PBE+D3(BJ) run on InS (P-6m2), neutral In vacancy (site 1 of 2), 32-atom cell, In-rich finished: formation enthalpy = 2.79 eV
r2SCAN run on PdPtSe4 (P21/c) finished: density of electronic states g(E) within roughly 0.4 eV on either side of the Fermi level = 0.576 states/eV per atom
rigid-ion Morse (force field) run on (001)-oriented monoclinic Al₂Si₂O₇ surface (C2/c, No. 15), 4.4 Å slab finished: surface formation energy = 2.35 J m-2
PET-OMat-S+D3(BJ) (machine-learned potential) run on trigonal InGaSe₂ (P3̄m1, No. 164) finished: G_VRH = 15.48 GPa, Hill-averaged Young's modulus = 39.55 GPa, elastic modulus C11 = 71.77 GPa, elastic modulus C12 = 24.22 GPa, elastic modulus C13 = 11.79 GPa, elastic modulus C33 = 41.26 GPa
PBEsol run on (001)-oriented monoclinic TiTaSi₄ surface (P2/c, No. 13), 4.1 Å slab finished: ⟨d_NN⟩ = 2.444 Å, slab thickness between the outermost nuclei = 3.035 Å, shortest interatomic distance = 2.381 Å
PBE run on rhombohedral SnSi₅C₆ (R3, No. 146), N on the C site (site 4 of 4), 1/12 substitution finished: cell parameter a = 5.497 Å, c-axis lattice parameter = 15.62 Å, ⟨d⟩ from the doped site to its 4 NNs = 1.999 Å, change in average atomic volume = -0.003 %
r²SCAN+D3(BJ) run on orthorhombic titanium(III) oxychloride (Pmmn, No. 59), nanosheet, 2-layer finished: density of electronic states g(E) within roughly 0.2 eV on either side of the Fermi level = 0.503 states/eV per atom
PBE run on cubic K₄I₃Cl (Pm3̄m, No. 221), neutral K monovacancy (next to 2 Cl and 4 I), 32-atom supercell finished: average nearest-neighbor outward relaxation at the defect site = 0.117 Å, largest host-atom relaxation distance = 0.396 Å
PBE+D3(BJ) run on Hf4S2Se3Te3 (P3m1), neutral Te vacancy (site 3 of 3), 36-atom cell, from the pure elements finished: formation enthalpy = 2.68 eV
MACE-MPA-0 (machine-learned potential) run on tetragonal Al₂SbAs (P4̄m2, No. 115), neutral As monovacancy, vs. pure elements, 32 atoms/cell finished: formation enthalpy = 3.22 eV
r2SCAN run on (100)-oriented tetragonal BiCuSeO surface (P4/nmm, No. 129), 7.9 Å slab (remark: doubtful: it includes the strain energy of another functional's geometry) finished: surface formation energy = 0.48 J m-2
SCAN run on Ge7Si3 (Cm), Ga substituting for Ge (site 4 of 7), 1 in 21 finished: calculated highest occupied to lowest unoccupied eigenvalue gap = 0.000 eV
PBE run on (100)-oriented ε-Ag₃Sn surface, 4.8 Å slab finished: vacuum work function = 4.38 eV
rigid-ion Morse (force field) run on (112̄0)-oriented trigonal Mg₃ZnO₄ surface (P3m1, No. 156), 8.0 Å slab finished: surface formation energy = 1.25 J m-2
PBEsol run on (112̄0)-oriented trigonal InGaAlAs₃ surface (P3m1, No. 156), 6.2 Å slab finished: surface formation energy = 0.69 J m-2
PBEsol run on Sc3In2N5 (C2/m), Co substituting for In, 1 in 6 (remark: doubtful: it includes the strain energy of another functional's geometry) finished: ΔE_sub = 0.98 eV
PBE0@PBE run on (112̄0)-oriented rhombohedral BaMgC₂O₆ surface (R3̄m, No. 166), 5.0 Å slab finished: calculated minimum direct energy gap = 6.524 eV
PBE run on monoclinic NaLi₂N₃C₃O₃ (Cm, No. 8) finished: total (electronic + ionic) dielectric constant = 8.0
PBE run on rhombohedral cesium oxide (R3̄m, No. 166) finished: E_f = -1.00 eV/atom [experiment: formation enthalpy -345.9 kJ/mol (298 K, thermochemical tables)]
PBE0@PBE run on 2H-tungsten disulfide (P6₃/mmc, No. 194), nanosheet, 5-layer finished: calculated energy band gap = 2.26 eV [experiment: WS2 (2H monolayer, P63/mmc): optical gap 2.04 eV (monolayer, film, 280 K, photoluminescence)]
r2SCAN run on (010)-oriented wolframite indium tantalate surface (P2/c, No. 13), 17.4 Å slab finished: CBM depth below vacuum = 3.54 eV
LDA run on CaHfSi2 (Amm2), (010) surface, 10.0 Å film finished: DOS(E_F) = 0.570 states/eV per atom
PBEsol run on (0001)-oriented rhombohedral ScInO₃ surface (R3̄, No. 148), 9.6 Å slab finished: CBM depth below vacuum = 3.53 eV
PBE run on IrNiSi2 (Pmc21), (010) surface, 12.0 Å film finished: vacuum work function = 4.66 eV